Calculated properties

## BC8 C, +2.4% (110) biaxial strain
DFT-r2SCAN results
average electron effective mass: 0.40 m0
measured: unstrained C (diamond, Fd-3m): electron mass = 0.386 m_e (single crystal, conductivity, time-resolved cyclotron resonance)

## ordered AlAs0.25Sb0.75 [Cm], +0.75% (010) biaxial strain
GLLB-SC results
remark: doubtful
average electron effective mass: 0.30 m0

## ZrCl4 [P2/c]
rev-vdW-DF2 results
remark: doubtful
average electron effective mass: 3.02 m0

## Sr2AlSbO6 [Fm-3m], +2.25% [110] uniaxial strain, lateral dimensions fixed
LAK results
average electron effective mass: 0.31 m0

## Ga3Se2S [Cm]
DFT (LDA) results
average electron effective mass: 0.12 m0

## MnAl2TiO6 [R3]
DFT-PBEsol results
remark: doubtful
average electron effective mass: 3.13 m0

## ordered In0.5Al0.5Sb [P3m1]
DFT-r2SCAN results
average electron effective mass: 0.09 m0

## CdGa2S4 [Fd-3m], under uniaxial strain of -1.2% in the [001] direction
DFT-PBEsol results
average electron effective mass: 0.11 m0
measured: unstrained CdGa2S4 (I-4): electron mass = 0.19 m_e (single crystal, in the basal plane, 10 K, analysis of measured exciton spectra)

## Sr2HfZrO6 [P4/mmm]
DFT-PBEsol results
average electron effective mass: 0.49 m0

## Mg3Zn3S5Se [P3m1], under uniaxial strain of -2.25% in the [11-20] direction
DFT-PBE results
average electron effective mass: 0.20 m0

## SnSiO4 [I41md], +2.4% biaxial strain in the (001) plane, other dimensions held
DFT-r2SCAN results
average electron effective mass: 0.28 m0

## ordered Sc0.8In0.2N [C2/m], under uniaxial strain of -1.5% in the [010] direction
DFT-PBEsol results
average electron effective mass: 0.39 m0